Computed values

- tetragonal WBaO4: PET-OMAD-S (machine-learned potential) incompressibility 60 GPa; vs experiment: bulk modulus = 52 GPa (scheelite, 300 K, powder x-ray diffraction under pressure)
- NiAs-type PdTe, -1.2% biaxial strain in the (10-10) plane: LDA calculated energy band gap 0.0 eV; vs experiment: unstrained PdTe (P63/mmc): band gap = 0 eV (a metal, no gap)
- VCdCuO4 (Cmcm): r2SCAN (remark: doubtful: two programs disagree under PBEsol) ε_s 13
- RuV (P4/mmm): PBEsol mean atomic volume 13 Å3/atom; vs experiment: volume = 13.54 Å³/atom (diffraction)
- ordered InP0.5Sb0.5 (R3m), at 3 GPa: HSE06 calculated energy band gap 0.0 eV
- AgCuMg2Ba2 (Imma): r2SCAN calculated energy band gap 0.0 eV
- Ba2N2F (C2/c), -2% biaxial strain in the (001) plane: PET-MAD-S 1.6 (machine-learned potential) mean atomic volume 21 Å3/atom
- InAlSiS (Cc): LDA (remark: doubtful: it includes the strain energy of another functional's geometry) formation enthalpy -0.3 eV/atom
- NiYAs (P63/mmc): TPSS formation enthalpy -1.1 eV/atom
- ReFeNb10 (I4/mmm): PBEsol polycrystalline transverse sound velocity 2.387 km/s, elastic-constant Debye temperature T_D 313.8 K
- Al3ZnRu2 (Cmmm), on the lattice of Ru2AuAl3: PBEsol DOS within ~0.2 eV of E_F 0.376 states/eV per atom, intraband plasma frequency ω_p (isotropic average) 4.532 eV, product of resistivity and electron mean free path, averaged over directions 13.62 10⁻¹⁶ Ω m²
- Cr2SrC2 (I4/mmm): HSE06 DOS within ~0.2 eV of E_F 0.221 states/eV per atom, spin polarization near the Fermi level 5.71 %, Voigt–Reuss–Hill shear modulus 51.11 GPa, Young's modulus (Voigt–Reuss–Hill average) 129.3 GPa, elastic stiffness c11 271.5 GPa, elastic stiffness c12 29.05 GPa